First-principles data

Compound  Space group  Case  measured  Theory  Result
MoO3  P21  -  MoO3 (orthorhombic alpha-MoO3, Pnma): band gap = 3.2 eV  HSE06  calculated energy gap 2.8 eV
WMoO6  P21/c  -  -  r²SCAN+U  bulk modulus K 39 GPa
CoAlO3  R3c  temperature: 300, grain: 20  -  r2SCAN  lattice contribution to the c-axis thermal conductivity at 300 K from Boltzmann transport theory at the r2SCAN level 68.44 W/(m·K)
AuGeSiP3 (101) surface  Cc  -  -  r²SCAN+rVV10  surface energy per unit area 0.8 J m⁻²
π-phase SnSe  -  without spin polarization  SnSe (Pnma): formation enthalpy = -88.7 kJ/mol, or -0.45966 eV/atom  r2SCAN  heat of formation -0.4 eV atom⁻¹
zinc-blende HgSe  -  -  density = 8.25 g/cm³ (sphalerite), cohesive energy = 344 kJ/mol (heats of formation)  r²SCAN+rVV10  theoretical density 8.00 g/cm3; E_coh 1.95 eV atom⁻¹; DOS(EF) 0.007 per eV per atom
Li2Zr3N4  R-3m  -  -  r2SCAN  theoretical density 5.88 g/cm3; energy above the convex hull of competing phases 177 meV/atom; E_coh 5.80 eV atom⁻¹; DOS(EF) 0.15 per eV per atom
WO3 (11-20) surface  P63  -  -  r²SCAN+U  surface energy per unit area 0.7 J m⁻²
Gd2O2Te  I4/mmm  temperature: 300  -  Boltzmann equation in r²SCAN  r2SCAN average phonon linewidth-to-frequency ratio at 300 K 2.1 %; off-diagonal fraction κOD/κL at 300 K (BTE, r2SCAN) 2.90 %
Mg4RhCu  P6222  spin-orbit: if heavy  -  phonons alone in r²SCAN, at 300 K  phonon-limited electrical resistivity at 300 K (r2SCAN, including any spin-orbit correction) 20.56 micro-ohm cm; electron mean free path λ at 300 K (r2SCAN, with any SOC correction) 9.0 nm
Ca2Si5N8  Cc  temperature: 300  -  r2SCAN  largest eigenvalue of κ_lat (r2SCAN, phonon BTE, T = 300 K) 7.65 W/(m·K); isotropic average of the lattice thermal conductivity tensor at 300 K without isotopic disorder (phonon Boltzmann equation, r2SCAN meta-GGA) 6.17 W/(m·K); r2SCAN BTE 4ph share of heat-carrying phonon scattering at T = 300 K 10.4 %; cutoff MFP giving half of the total lattice thermal conductivity at 300 K by the BTE with the r2SCAN meta-GGA 65.0 nm; r2SCAN phonon thermal conductivity in the a direction at 300 K from Boltzmann transport theory 6.37 W/(m·K); lattice thermal conductivity along the b axis at 300 K (BTE, r2SCAN) 4.51 W/(m·K)
InGa12AlN14  Pmm2  -  -  r2SCAN  magnetization M 0.0 Bohr magnetons per atom
Pb3As4O9  R3m  temperature: 300  -  Boltzmann equation in the hybrid HSE06  average lattice thermal conductivity at 300 K from the Boltzmann transport equation (HSE06) 1.05 W/(m·K); HSE06-BTE phonon thermal conductivity at 300 K, minimised over all directions 0.97 W/(m·K); lattice thermal conductivity anisotropy ratio κ_max/κ_min at 300 K (BTE, HSE06) 1.11; average phonon broadening relative to mode frequency at 300 K from the BTE with the HSE06 hybrid functional 4.15 %; off-diagonal fraction κOD/κL at 300 K from phonon Boltzmann transport at the HSE06 level 18.91 %
CuTiO3  P-1  -  -  r2SCAN  theoretical density 5.03 g/cm3; energy above the convex hull of competing phases 50 meV/atom; E_coh 5.67 eV atom⁻¹
zinc-blende MgSe  F-43m  -  -  r²SCAN+rVV10  atomic volume 26 Å³ per atom
LiAsSe2  R-3m  -  -  r²SCAN+rVV10  bulk modulus K 50 GPa
Y2WO6  P2/c  (102) surface  -  r²SCAN+rVV10  surface energy per unit area 1.4 J m⁻²
K2Na2ZnAs2 (0001) surface  R-3m  -  -  r²SCAN+rVV10  surface energy per unit area 0.3 J m⁻²
AlC6As  P63mc  -  -  r2SCAN  magnetization M 0.0 Bohr magnetons per atom
NaLi2Sn  Fm-3m  -  -  r2SCAN  polarization contrast in reflectance at 633 nm 0 points; avg. imaginary dielectric constant from band-to-band transitions (800–2500 nm) 7.5; spectrally averaged (700–1350 nm) volume-normalised absorption of a small nanosphere in water 26.6 μm² per μm³; spectrally averaged (400–700 nm) volume-normalised absorption of a small nanosphere in water 10.7 μm² per μm³
SrNiH3  P63/mmc  -  -  r2SCAN  spectral width of the transparent region above the lowest plasmon frequency 0.09 eV; width of the hyperbolic energy window 0.00 eV; C*ab 3; CIELAB L* 56; colour coordinate a* -3; b* color value (+ yellow, − blue) -1
Os8Al4Ge3Si6  Cc  -  -  PBEsol  rigidity modulus 116 GPa; elastic modulus (E) 295 GPa
Na2TlBi3  P-3m1  -  -  r²SCAN, intrinsic part, bands filled at 300 K  spin Hall conductivity (r2SCAN) 282 ħ/e S/cm; σSH (r2SCAN, spin ∥ spin current) 60 ħ/e S/cm
W6MoRe2O24F3  C2/m  -  -  r2SCAN  spectral width of the transparent region above the lowest plasmon frequency 0.79 eV; width of the hyperbolic energy window 0.22 eV; C*ab 30; CIELAB L* 42; colour coordinate a* 30; b* color value (+ yellow, − blue) -2
Tl2Sb2O(PO4)2  C2/c  -  -  r2SCAN  theoretical density 5.09 g/cm3; E_coh 4.58 eV atom⁻¹
CsMnP  P4/nmm  -  -  r²SCAN+rVV10  rigidity modulus 21 GPa; elastic modulus (E) 50 GPa
Ag2MgIn4Te4Se4  P-42m  -  -  r²SCAN+D4  theoretical density 5.44 g/cm3; energy above the convex hull of competing phases 33 meV/atom
La6RhO12  R-3  -  -  r2SCAN  bulk modulus K 127 GPa
Zr2O3S  Pcca  -  -  r2SCAN  heat of formation -3.2 eV atom⁻¹
CdSc2O4  Pnma  -  -  r²SCAN with independent particles and HSE06's gap  Vd 31.3
CdAlGe3Si3AsS  R3m  temperature: 300  -  Boltzmann equation in r²SCAN  avg. lattice thermal conductivity (LTC) at 300 K with the r2SCAN meta-GGA 19.6 W/(m·K); lowest directional κL at 300 K (r2SCAN, phonon BTE) 8.25 W/(m·K); κL,max/κL,min at 300 K (r2SCAN, BTE) 3.06; average phonon linewidth-to-frequency ratio at 300 K from the Boltzmann transport equation with r2SCAN 0.64 %; off-diagonal fraction κOD/κL at 300 K (BTE, r2SCAN) 0.40 %
HfNb2S9  P21/m  without spin polarization  -  vdW-DF-cx  atomic volume 18 Å³ per atom